1. zincblende HgTe: Stillinger-Weber (force field) volume 33.7 Å³ per atom [experiment: volume = 34.01 Å³/atom (diffraction)]
2. rutile TiO2, (001) facet, film thickness 4.4 Å: PBE+U computed smallest direct gap 1.932 eV [experiment: bulk TiO2 (rutile, P42/mnm): smallest direct gap = 3.2 eV]
3. B2 LuAu [Pm-3m], (110) surface, 12.3 Å film: LDA (VWN) (remark: doubtful: it includes the strain energy of another functional's geometry) surface energy 1.28 J/m²
4. monoclinic In4TeSe2S [Pm, #6], ultrathin sheet, thickness 1 layer: PBE+D3(BJ) (remark: doubtful) electron affinity 4.38 eV
5. rhombohedral Sb2Se3 [R-3m, #166], ultrathin sheet, 3 layers thick: LDA ionization potential 5.45 eV [experiment: Sb2Se3 (orthorhombic, Pbnm setting, Pnma): ionisation energy = 5.13 eV ((100) face, XPS valence band edge and secondary electron cut-off)]
6. monoclinic aluminum indium phosphide Al5InP6 [Cm, #8], (010) facet, film thickness 17.6 Å: PBEsol mean distance to the nearest neighbour 2.368 Å, distance between the film's outermost nuclei 16.40 Å, shortest distance between two atoms 2.329 Å
7. HfTiO4 [P-421m], (100) surface, 7.1 Å film: PBE (remark: doubtful: it includes the strain energy of another functional's geometry) surface energy 1.03 J/m²
8. orthorhombic Hf2CN [Pmmn, #59], (010) facet, film thickness 6.8 Å: PBEsol computed band gap 0.00 eV
9. monoclinic aluminum gallium nitride AlGa3N4 [Cm, #8], (010) facet, film thickness 8.0 Å: HSE06@PBE ionization potential 6.62 eV
10. aurostibite (AuSb2), neutral antimony-on-gold antisite (Sb_Au), 24-site supercell: PBE density of states within about 0.4 eV of the Fermi level 0.391 states/eV per atom
11. fcc In: PBE density of states within about 0.4 eV of the Fermi level 0.500 states/eV per atom
12. Ti2VTa2C5 [R-3m]: PBE density of states within about 0.4 eV of the Fermi level 0.333 states/eV per atom
13. triclinic Ge2HfSiN4O2 [P1, #1]: PBEsol mean electron mass 0.44 electron masses
14. O3-KCrS2, (11-20) facet, film thickness 3.6 Å: r2SCAN surface energy 0.43 J/m²
15. Bi3SbSeSTe4, neutral antimony-on-bismuth antisite (Sb_Bi) (next to 1 Se and 5 Te) in a sheet, supercell size: 20 atoms, reference: pure elements: LDA defect formation energy 0.18 eV
16. β-HgS, (110) facet, film thickness 6.2 Å: PBEsol electron affinity 4.69 eV
17. rhombohedral lithium tantalum niobium oxide Li2TaNbO6 [R-3, #148]: PBE elastic constant C13 97.88 GPa, elastic constant C33 275.5 GPa, elastic constant C44 110.9 GPa, Poisson's ratio (Hill average) 0.220, longitudinal speed of sound in a polycrystal 6.840 km/s, transverse speed of sound in a polycrystal 4.097 km/s
18. CoAgAs4 [R-3m], Ge substituting for As (10-fold site), 25% Ge: PBE lattice constant a 4.163 Å, lattice constant c 22.12 Å, mean distance from the doped site to its 10 nearest neighbours 2.777 Å, change in volume per atom -0.916 %
19. tetragonal NaScHgCd intermetallic [P4mm, #99], (110) facet, film thickness 7.4 Å: PBEsol mean distance to the nearest neighbour 2.945 Å, distance between the film's outermost nuclei 5.796 Å, shortest distance between two atoms 2.833 Å
20. rutile GeO2 [P4_2/mnm, #136], (100) facet, film thickness 9.0 Å: HSE06@PBE electron affinity 6.17 eV
21. 4H-SnS2 [P63mc], sheet, 3 layers: LDA computed band gap 1.16 eV [experiment: bulk SnS2 (4-layer polytype, P63mc): band gap = 2.22 eV (optical absorption)]
22. cubic La2O3 [Ia-3, #206], yttrium on the lanthanum site (Y_La) (site 2 of 2), substituted fraction x = 1/16: SevenNet-0 (machine-learned potential) substitution energy -0.03 eV
23. BSi14Sn15 [Cm]: LAK computed widest gap near the Fermi level 1.007 eV, computed gap between filled and empty levels 0.000 eV
24. rhombohedral BiSbSe2Te [R3m, #160], ultrathin sheet, 2 layers thick: r2SCAN+D3(BJ) cleavage energy 0.33 J/m²